V2SiO4 (space group Pmma) was studied in r2SCAN, where its density equals 4.62 g/cm³, its energy above competing phases equals 14 meV/atom and its cohesive energy equals 6.21 eV/atom.
Within r2SCAN, CuAl<sub>3</sub>O<sub>6</sub> (space group Cm) is found to have a bulk modulus of 190 GPa.
Mg<sub>7</sub>Zn<sub>3</sub>O<sub>10</sub> (space group P-6m2) was studied in HSE06, where its volume equals 11.1 Å³ per atom.
Within r2SCAN, the (20-21) BaPt<sub>4</sub>Cu surface (space group P-6m2) is found to have a surface energy of 1.44 J/m².
K<sub>2</sub>MgSn (space group Cmcm) (spin-restricted) was studied in r2SCAN, where its theoretical least direct gap equals 0.24 eV.
Within G₀W₀@r²SCAN, Tl<sub>3</sub>CaHgTa<sub>3</sub>O<sub>14</sub> (space group R-3m) is found to have a theoretical band gap by G0W0 of 2.05 eV.
Within r2SCAN, Ca3CuAu6Ge4 (space group Imm2) is found to have a shear modulus of 26 GPa and a Young's modulus of 70 GPa.
Within r2SCAN, Zn3Re4Si5O6N10 (space group Cm) (no spin) is found to have a volume of 9.8 Å³ per atom.
Within r2SCAN, Ti<sub>2</sub>InPb (space group P4/mmm) is found to have a net magnetic moment of 0.00 μB per atom.
Within r²SCAN+rVV10, antifluorite Na<sub>2</sub>Te is found to have a theoretical least direct gap of 2.64 eV.
HfPt5Ge (space group P4/mmm) was studied in r2SCAN, where its density equals 17.88 g/cm³, its energy above competing phases equals -41 meV/atom, its cohesive energy equals 6.42 eV/atom and its states at Fermi level equals 0.12 per eV per atom.
Hf<sub>6</sub>OsTe<sub>2</sub> (space group P-62m) was studied in r2SCAN, where its volume equals 21.0 Å³ per atom.
TiGa<sub>3</sub> (space group Pm-3m) was studied in r2SCAN, where its volume equals 15.4 Å³ per atom. In experiments on TiGa3 (I4/mmm), the volume is 15.67 Å³/atom (diffraction).
the (0 0 1) MnFe<sub>2</sub>S<sub>4</sub> surface (space group I-4) (slab: large) was studied in the study of adsorption in HSE06 (starting from r²SCAN's structures), where its adsorption energy of H by HSE06 equals -0.42 eV.
Within HSE06, monoclinic NaGdZn6Ni12O32 (space group Cm) is found to have a theoretical band gap of 2.29 eV.
Within r2SCAN, Ti<sub>2</sub>W<sub>3</sub>N<sub>6</sub> (space group P6<sub>3</sub>22) is found to have a net magnetic moment of 0.00 μB per atom.
the (3 1 0) Ga<sub>3</sub>AsSe<sub>3</sub> surface (space group Cm) was studied in r²SCAN+rVV10, where its surface energy equals 0.65 J/m².
Within r²SCAN+rVV10, the (01-18) CsAc<sub>3</sub>Sb<sub>2</sub>S<sub>2</sub> surface (space group R-3m) is found to have a surface energy of 0.52 J/m².
Within r²SCAN+rVV10, Rb<sub>8</sub>Hg<sub>4</sub>InSn<sub>2</sub>VTe<sub>16</sub> (space group P-42m) is found to have a shear modulus of 12 GPa and a Young's modulus of 30 GPa.
Within r2SCAN, Y2Ir (space group Pnnm) is found to have a net magnetic moment of 0.00 μB per atom.
Zn<sub>5</sub>SeS<sub>4</sub> (space group R3m) was studied in HSE06+D3, where its theoretical least direct gap equals 2.81 eV, its theoretical band gap with spin-orbit coupling equals 2.68 eV, its density equals 4.48 g/cm³ and its energy above competing phases equals 8 meV/atom.
Y<sub>2</sub>WO<sub>6</sub> (space group P4<sub>2</sub>/mnm) was studied in r2SCAN, where its shear modulus equals 73 GPa and its Young's modulus equals 191 GPa.
Zr<sub>4</sub>Ti<sub>2</sub>In<sub>2</sub>C<sub>3</sub>Bi<sub>2</sub> (space group P-3m1) was studied in r2SCAN, where its density equals 7.62 g/cm³, its energy above competing phases equals 40 meV/atom, its cohesive energy equals 5.66 eV/atom and its states at Fermi level equals 0.38 per eV per atom.
Within r²SCAN+rVV10, WS3 (space group Amm2) is found to have a density of 4.07 g/cm³, an energy above competing phases of 434 meV/atom and a cohesive energy of 4.66 eV/atom.